Computed values

formula & space group & case & theory & remark & result & experimental value \\
\hline
Ag$_2$CuAl$_3$ & Cmmm & at the lattice parameters of Ru$_2$CuAl$_3$ & DFT (r2SCAN) & - & density of states within about 0.2 eV of the Fermi level 0.257 states/eV per atom & - \\
TaNb$_3$Mo$_3$Pt & Pmmm & - & DFT (r2SCAN) & - & density 11.74 g/cm³; mean distance to the nearest neighbour 2.747 Å; lattice constant a 3.258 Å; lattice constant b 4.550 Å; lattice constant c 8.995 Å; mean distance from Nb to its 8 nearest neighbours 2.780 Å & - \\
Cs2NaRhF6 & Fm-3m & +4.5% biaxial strain in the (001) plane, other dimensions held & DFT (r2SCAN) & - & mean distance to the nearest neighbour 2.277 Å; shortest distance from F to its first shell of neighbours 2.010 Å; longest distance from F to its first shell of neighbours 2.014 Å & - \\
SrTiO$_3$ & P2$_1$/m & -1.5% uniaxial strain parallel to [001] & DFT-PBEsol & without LO-TO splitting & highest zone-center phonon frequency 832 cm-1 & unstrained SrTiO3 (cubic perovskite, Pm-3m): highest zone-centre phonon 546 cm⁻¹ (earlier experimental reports) \\
B$_5$N$_2$P$_2$As & I$\bar{4}$m2 & at 2.5 gigapascals & BEEF-vdW & - & lowest optical phonon at the zone centre (negative if imaginary) 164.1 cm⁻¹ & - \\
TiVMoTe$_6$ & Cm & - & vdW-DF-C09 & - & density of states within about 0.4 eV of the Fermi level 0.564 states/eV per atom & - \\
Ti$_3$RhAl$_3$Sn$_2$ & P$\bar{6}$2m & - & DFT (r2SCAN) & - & volume 17.7 Å³/atom & - \\
RuIrAu$_2$ & I$\bar{4}$m2 & - & hybrid DFT (HSE06) & - & calculated band gap 0.00 eV & - \\
Ti$_2$NbRh$_3$ & P4/mmm & - & DFT-PBEsol & - & volume 14.7 Å³/atom & - \\
TaZn3 & P4/mmm & - & vdW-DF3-opt2 & doubtful & mean Fermi velocity 6.258 10⁵ m/s & - \\
Y$_6$InBiO$_2$ & Fm$\bar{3}$m & +0.5% uniaxial strain parallel to [110] & DFT-PBEsol & - & density of states within about 0.2 eV of the Fermi level 0.890 states/eV per atom; energy relative to the unstrained cell 0.154 meV/atom; uniaxial stress, positive in tension 0.440 GPa & - \\
Mg$_2$ZrIn$_5$ & C222 & - & DFT (LDA) & doubtful: it includes the strain energy of another functional's geometry & formation energy -0.13 eV/atom & - \\